DFT results

Q: What does DFT (LDA) give for a rutile TiO$_2$ supercell (16 formula units) with 1 La and 1 Ta substituting for Ti atoms (lowest-energy config. found, stress = 0, SG P1, ideal rutile axes, a ≤ b) (remark: not checked against measurements; the rutile cell is partly reconstructed; the rutile cell can't hold a distortion that may lower it)?
A: The lattice constant a is 4.591 Å, the lattice constant b is 4.606 Å, the lattice constant c is 2.990 Å, the volume per formula unit is 31.61 Å³ and the largest deviation of a cell angle from 90° is 0.9 degrees.

Task: estimate the DFT (r2SCAN) result for cubic Laves phase LaOs$_2$.
Answer: lattice constant a 7.725 Å
In the lab, it shows a = 7.737 Å (C15).

Q: What does DFT (PBEsol) give for Ti (#194) (remark: in r2SCAN the structure is unstable, or nearly so, even before it's strained)?
A: The lattice constant a is 2.902 Å and the lattice constant c is 4.590 Å.

Task: estimate the DFT (r2SCAN) result for LiMg$_2$Tl (#225) (remark: the lattice has imaginary phonons at 295 K in one or more functionals).
Answer: lattice constant a 6.909 Å
When LiMg2Tl (Fm-3m) is measured, a = 6.837 Å (diffraction).

Task: estimate the hybrid DFT (HSE06) result for o-HfO$_2$ (Pca2₁, polar) (cell relaxed to zero stress).
Answer: lattice constant a 5.245 Å, lattice constant b 5.034 Å and lattice constant c 5.061 Å

Task: estimate the DFT (PBEsol) result for Al$_{0.67}$Sc$_{0.33}$N:Y (8.33 cat%), layered hexagonal structure with the layers fixed flat (in-plane cell vectors of the wurtzite phase's (0001) plane scaled by +3% biaxial strain, one special quasi-random Al$_{28}$Sc$_{16}$Y$_4$N$_{48}$ cell) (remark: not checked against measurements).
Answer: lattice constant a 3.433 Å and lattice constant c 4.418 Å

Task: estimate the DFT (r2SCAN) result for hcp Os.
Answer: lattice constant a 2.738 Å and lattice constant c 4.3175 Å
As measured, it has a = 2.74 Å (hexagonal).

Task: estimate the hybrid DFT (HSE06) result for ZrO$_2$ (polar orthorhombic, No. 29) doped with Ca and Mo on 3.12% and 3.12% of the cation sites respectively (0 GPa, Zr$_{30}$CaMoO$_{64}$ quasirandom supercell, single configuration) (remark: not checked against measurements).
Answer: lattice constant a 5.306 Å, lattice constant b 5.065 Å and lattice constant c 5.096 Å